Computed values

Within EAM (force field), CoNi₆Cu (No. 123) (-1.6% uniaxial strain along [001]) is found to have a strain energy of 1.108 meV/atom and a uniaxial tensile stress (negative in compression) of -1.956 GPa. Within DFT-PBE, orthorhombic PdSi (at 1.5 GPa) is found to have an average DOS within approximately ±0.2 eV of the Fermi level of 0.236 states/eV per atom. Ga₂NSb (No. 156) was studied in DFT-PBE, where its volume per atom equals 19.9 Å^3/atom. Within DFT (r2SCAN), Ga4Cl7 (R-3m) is found to have a directionally averaged hole effective mass (harmonic mean) of 2.744 m₀. Within DFT-PBEsol, GaAlO3 (Cm) (at 6 GPa) is found to have a distance from Ga to its farthest first-shell neighbor of 2.056 angstrom and a relative volume change of -3.103 %. A sheet of SnS2 was studied in DFT (LDA), where its IP equals 6.91 eV. Within DFT-PBEsol, ScBi2FeO6 (R3) (+3% biaxial strain in the (0001) plane) (remark: doubtful) is found to have a me* of 3.86 m₀. MgCu2SiS4 (Pmn21) was studied in DFT-PBE, where its compression modulus equals 73 GPa. ThSi₂ (No. 141) was studied in DFT-PBEsol, where its E_form equals -0.68 eV per atom. Measurements on it find a formation enthalpy of -166.8 kJ/mol (298 K, direct synthesis calorimetry). GaAlN2 (P3m1) was studied in SevenNet-l3i5 (machine-learned potential), where its energy measured from that of the Cm ordering with an unlike-pair fraction of 50% equals 1.118 meV/atom. Within DFT-PBEsol, SnGe (No. 160) is found to have a cell length a of 4.312 angstrom, a unit cell dimension c of 53.67 angstrom, a crystallographic density Dx of 5.514 g cm⁻³, a nearest-neighbor distance averaged over all atoms of 2.604 angstrom, a smallest first-neighbour distance of tin of 2.645 angstrom and a distance from Sn to its farthest first-shell neighbor of 2.822 angstrom. CaMg₂Sb₂ (No. 164) was studied in GW (G₀W₀@LDA), where its calculated energy band gap equals 1.36 eV. Within DFT-PBE, Mg₃Zn₄O₇ (No. 160) (+2% biaxial strain in the (11-20) plane) is found to have a directionally averaged hole effective mass (harmonic mean) of 0.719 m₀, a strain energy of 6.402 meV/atom and a mean in-plane normal stress in the tension-positive convention of 4.312 GPa. TiMg (No. 166) was studied in DFT (r2SCAN), where its volume per atom equals 19.1 Å^3/atom. Ca₂PBr (No. 187) was studied in revTPSS, where its me* equals 0.30 m₀. Within DFT-PBE, hexagonal BaTiO₃ (No. 194) (-1% biaxial strain in the (0001) plane) is found to have a volume per atom of 13.3 Å^3/atom. In experiments on unstrained BaTiO3 (P63/mmc), the volume is 13.21 Å³/atom (296 K, diffraction). antifluorite Mg2Ge (Fm-3m) was studied in DFT (r2SCAN), where its crystallographic density Dx equals 3.142 g cm⁻³, its nearest-neighbor distance averaged over all atoms equals 2.750 angstrom, its cell length a equals 6.352 angstrom and its mean Ge-site bond distance (CN = 8) equals 2.750 angstrom. Experiment gives it a density of 3099 kg/m³ (antifluorite) and a = 6.37 Å (C1). Within HSE06@PBE, InP (R-3m) is found to have a calculated energy band gap of 1.12 eV. Experiment gives InP (zinc blende, F-43m) a band gap of 1.34 eV (300 K). Sc2Cl3Br3 (R3) was studied in PBE+D3(BJ), where its calculated Eg (direct) equals 3.265 eV. Within DFT (r2SCAN), Mn₂GaAlGe₂ (No. 99) (-2.4% biaxial strain in the (110) plane) is found to have a net magnetic moment μ of 0.74 μ_B/atom. Within DFT (LDA), GeYSbS₄ (No. 119) is found to have a volume per atom of 22.0 Å^3/atom. body-centered cubic V was studied in MACE-MPA-0 (machine-learned potential), where its polycrystalline longitudinal elastic wave velocity vl equals 5.758 km s⁻¹, its vt (polycrystal) equals 1.780 km s⁻¹ and its θD from the mean sound velocity equals 255.2 K. Measurements on it find a longitudinal speed of sound of 6023 m/s (293 K), a transverse speed of sound of 2805 m/s (bcc, polycrystal) and a Debye temperature of 399 K (compiled low-temperature limit). Hf3Zr2C5 (C2/m) (+1.6% uniaxial strain along [001]) was studied in WC, where its average DOS within approximately ±0.2 eV of the Fermi level equals 0.148 states/eV per atom. Mg₂HfSiO₆ (No. 9) was studied in HSE06@PBE, where its calculated energy band gap equals 6.42 eV. Within optB88-vdW, W₃ReS₈ (No. 187) (at 4.5 GPa) is found to have a calculated energy band gap of 0.00 eV. Within PET-OMat-S (machine-learned potential), Co₂NiAg (No. 156) (-0.5% uniaxial strain along [0001]) is found to have a strain energy of 0.223 meV/atom and a uniaxial tensile stress (negative in compression) of -1.125 GPa. WMo₃O₁₂ (No. 6) (-2.4% uniaxial strain along [100]) was studied in rev-vdW-DF2, where its cell length a equals 3.776 angstrom, its lattice parameter b equals 3.741 angstrom, its unit cell dimension c equals 14.34 angstrom, its crystallographic density Dx equals 5.441 g cm⁻³, its nearest-neighbor distance averaged over all atoms equals 1.783 angstrom and its smallest first-neighbour distance of tungsten equals 1.710 angstrom. IrCo2 (P-3m1) (at 10 GPa) was studied in MACE-MPA-0 (machine-learned potential) (remark: not the ground state), where its volume per atom equals 12.0 Å^3/atom. ZrTiO4 (Cmmm) (+1% biaxial strain in the (001) plane, other dimensions held) was studied in DFT-PBEsol, where its nearest-neighbor distance averaged over all atoms equals 2.000 angstrom, its smallest first-neighbour distance of titanium equals 1.976 angstrom and its distance from Ti to its farthest first-shell neighbor equals 1.999 angstrom. Within DFT-PBE, La2ScAlO6 (P4/mmm) (at 6 GPa) is found to have a calculated Eg (direct) of 3.062 eV. Ti₃CuAl₂ (No. 10) (+6.75% shear strain between [001] and [010]) was studied in DFT (r2SCAN), where its calculated energy band gap equals 0.00 eV. Within GW (G₀W₀@PBE), diamond (C) (at 1.5 GPa) is found to have a calculated Eg (direct) of 7.451 eV. As measured, C (diamond, Fd-3m) at ambient pressure has a smallest direct gap of 7.12 eV (single crystal, 133 K, reflectance).